Simulation summary

Q: What does rev-vdW-DF2 give for a neutral Si-on-Sn antisite (Si_Sn) (next to 3 Ge and 1 Si) in Sn2GeSi (space group P3m1) (32-site supercell)?
A: The density of states within about 0.4 eV of the Fermi level is 0.158 states/eV per atom.

Q: What does DFT (PBEsol) give for Pd-site Fe (Fe_Pd) in PdCoSi4 (space group P4/mmm) (substitution level 1/4)?
A: The density of states within about 0.4 eV of the Fermi level is 0.300 states/eV per atom.

Q: What does DFT (PBEsol) give for N-site S (S_N) (site 2 of 2) in δ3-molybdenum mononitride (substitution level 1/16)?
A: The density of states within about 0.4 eV of the Fermi level is 0.438 states/eV per atom.

Task: estimate the AM05 result for W-site Hf (Hf_W) (site 2 of 2) in WMoN2 (space group P3m1) (substitution level 1/8).
Answer: density of states within about 0.4 eV of the Fermi level 0.434 states/eV per atom

Q: What does optB88-vdW give for Ta-site Sc (Sc_Ta) in TaWS2Se2 (space group P-6m2) (substitution level 1/4)?
A: The density of states within about 0.4 eV of the Fermi level is 0.266 states/eV per atom.

Q: What does DFT (PBE) give for CoAg3 (space group Pm-3m) (remark: not the ground state; doubtful)?
A: The density of states within about 0.4 eV of the Fermi level is 0.904 states/eV per atom.

Q: What does GFN1-xTB (tight binding) give for a neutral missing Se atom (v_Se) (site 2 of 3) in zirconium triselenide (space group P21/m) (32-site supercell)?
A: The density of states within about 0.4 eV of the Fermi level is 0.201 states/eV per atom.

Task: estimate the r2SCAN meta-GGA result for a neutral Y-on-Co antisite (Y_Co) in YScCo4B4 (space group P4/mmm) (40-site supercell).
Answer: density of states within about 0.4 eV of the Fermi level 0.454 states/eV per atom

Task: estimate the MS2 result for CoNiSi2 (space group Pmm2).
Answer: density of states within about 0.4 eV of the Fermi level 0.255 states/eV per atom, spin polarisation near the Fermi level -23.48 % and largest spin moment on one atom 0.515 μB

Task: estimate the DFT (PBE) result for Na-site Ti (Ti_Na) in NaAg2 (space group Fd-3m) (substitution level 1/8).
Answer: density of states within about 0.4 eV of the Fermi level 0.507 states/eV per atom

As measured, Mn3AgN (Pm-3m) has an ordered moment of 3.1 μB (powder, for Mn, 4.2 K, neutron diffraction).
Task: estimate the PBE+rVV10L result for cubic antiperovskite Mn3AgN.
Answer: density of states within about 0.4 eV of the Fermi level 0.608 states/eV per atom, spin polarisation near the Fermi level -8.02 % and largest spin moment on one atom 3.276 μB

Q: What does DFT (PBE) give for LaAgPbSb (space group P4/nmm)?
A: The density of states within about 0.4 eV of the Fermi level is 0.577 states/eV per atom.

Q: What does DFT (PBE) give for Zr substituting for Ti (6-fold site) in Ti3W3Al2C4 (space group P-3m1) (11.1% Zr)?
A: The density of states within about 0.4 eV of the Fermi level is 0.411 states/eV per atom.

Q: What does DFT (PBEsol) give for zirconium disilicide (space group Fddd)?
A: The density of states within about 0.4 eV of the Fermi level is 0.353 states/eV per atom.

Q: What does PBE+D3(BJ) give for La3In8Pb (space group Pmmm) (remark: doubtful)?
A: The density of states within about 0.4 eV of the Fermi level is 0.442 states/eV per atom.

Task: estimate the DFT (PBEsol) result for Ga substituting for Si in 3R-CaSi2 (space group R-3m) (1 in 32).
Answer: density of states within about 0.4 eV of the Fermi level 0.212 states/eV per atom

Task: estimate the DFT (PBE) result for Pd3PtSiGe3 (space group Imm2).
Answer: density of states within about 0.4 eV of the Fermi level 0.251 states/eV per atom and energy of mixing from Pd4SiGe3 and Pt4SiGe3 in the I4mm structure -4.231 meV/atom

Task: estimate the DFT (PBE) result for neutral interstitial O (O_i) in InCu3O2 (space group R-3m) (24-site supercell).
Answer: density of states within about 0.4 eV of the Fermi level 0.211 states/eV per atom

Q: What does DFT-LDA give for N-site O (O_N) in Na2NBr (space group P-6m2) (substitution level 1/8)?
A: The density of states within about 0.4 eV of the Fermi level is 0.315 states/eV per atom.

Task: estimate the DFT (PBEsol) result for PdAu3 (space group I4/mmm).
Answer: density of states within about 0.4 eV of the Fermi level 0.328 states/eV per atom

Q: What does DFT (PBEsol) give for ε-Fe2N-type ditungsten carbide?
A: The density of states within about 0.4 eV of the Fermi level is 0.561 states/eV per atom.

Task: estimate the DFT (PBEsol) result for Sn3Si2 (space group R-3m).
Answer: density of states within about 0.4 eV of the Fermi level 0.082 states/eV per atom

Task: estimate the r2SCAN meta-GGA result for a neutral missing Ge atom (v_Ge) in TiNbSiGe (space group Cm) (32-site supercell).
Answer: density of states within about 0.4 eV of the Fermi level 0.524 states/eV per atom

Task: estimate the GFN1-xTB (tight binding) result for a neutral missing S atom (v_S) (site 1 of 3) in Ti6SeS5 (space group P-6m2) (36-site supercell).
Answer: density of states within about 0.4 eV of the Fermi level 2.995 states/eV per atom

Q: What does rSCAN give for ZnCdO2 (space group P4/mmm)?
A: The density of states within about 0.4 eV of the Fermi level is 0.023 states/eV per atom.

Q: What does RPBE give for Mo5WRe2 (space group P-4m2)?
A: The density of states within about 0.4 eV of the Fermi level is 0.809 states/eV per atom and the energy of mixing from W3Re and Mo3Re in the Pm-3n structure is -3.330 meV/atom.

Q: What does LAK give for Ta6SnSi (space group Pm-3)?
A: The density of states within about 0.4 eV of the Fermi level is 0.872 states/eV per atom.

Q: What does DFT (PBEsol) give for a neutral missing Ti atom (v_Ti) in titanium monosilicide (space group Cmmm) (32-site supercell)?
A: The density of states within about 0.4 eV of the Fermi level is 0.644 states/eV per atom.

Q: What does TPSS give for NbMoSSe3 (space group P3m1) (remark: doubtful)?
A: The density of states within about 0.4 eV of the Fermi level is 0.413 states/eV per atom.

Task: estimate the LDA (VWN) result for Fe3Co2Ni (space group P4/mmm).
Answer: density of states within about 0.4 eV of the Fermi level 1.097 states/eV per atom, spin polarisation near the Fermi level -67.81 % and largest spin moment on one atom 2.729 μB

Q: What does PBE+D3(BJ) give for NbWS4 (space group Pm)?
A: The density of states within about 0.4 eV of the Fermi level is 0.418 states/eV per atom.

Q: What does r2SCAN meta-GGA give for TaNbMo2Al12 (space group Pmmm) (remark: doubtful: the cells may differ in a second way, such as a distortion that only some of them made, so their differences needn't come from the stated change)?
A: The density of states within about 0.4 eV of the Fermi level is 0.372 states/eV per atom.